Calculated properties

We ran r²SCANh on Hg1 K2 S1 Se3 Sn1 (Cm) and found that its theoretical band gap is 1.45 eV.
We ran WC on As2 Ga3 P2 Sb1 (P3m1) (at 4 GPa) and found that its volume is 22.7 Å³/atom.
When Ag1 Ga1 Mn2 Te4 (I-42m) is calculated with DFT-PBEsol (remark: not the ground state), the density of states within about 0.2 eV of the Fermi level is 0.197 states/eV per atom, the spin polarisation near the Fermi level is -11.65 % and the largest spin moment on one atom is 4.285 μB.
We ran DFT (r2SCAN) on Ge1 Pb4 Se3 Te2 (R3m) and found that its formation energy is -0.47 eV/atom.
We ran HSEsol on MgCd3SeTe3 (P3m1) (remark: without LO-TO splitting) and found that its highest zone-center phonon frequency is 270 cm-1.
When N4 Sc1 Ti3 (Pm-3m) (using the ScHf3N4 cell parameters) is calculated with HISS, the density of states within about 0.2 eV of the Fermi level is 0.339 states/eV per atom.
We ran WC on Ag1 Al7 La2 (P-4m2) and found that its density of states within about 0.2 eV of the Fermi level is 0.317 states/eV per atom.
When Cu2ZnSnS4 (I-4) (+3.6% biaxial strain in the (001) plane) is calculated with DFT (r2SCAN), the volume is 20.3 Å³/atom. As measured, unstrained Cu2ZnSnS4 (I-4) has a volume of 20.02 Å³/atom (293 K, diffraction).
We ran hybrid DFT (HSE06) on Co1 Pt2 (Immm) (using the RhPt2 cell parameters) and found that its density of states within about 0.2 eV of the Fermi level is 0.377 states/eV per atom, its spin polarisation near the Fermi level is -23.25 % and its largest spin moment on one atom is 2.458 μB.
When Hg3 K3 Rb3 Se1 Te2 (Imm2) is calculated with TASK, the theoretical band gap is 3.40 eV.
We ran DFT (r2SCAN) on Ca2 O4 Ta1 (I4/mmm) (at 2 GPa) (remark: without LO-TO splitting) and found that its highest zone-center phonon frequency is 716 cm-1.
When Ga2 Ge1 Mg1 O6 (R3) is calculated with DFT (r2SCAN), the volume is 9.6 Å³/atom.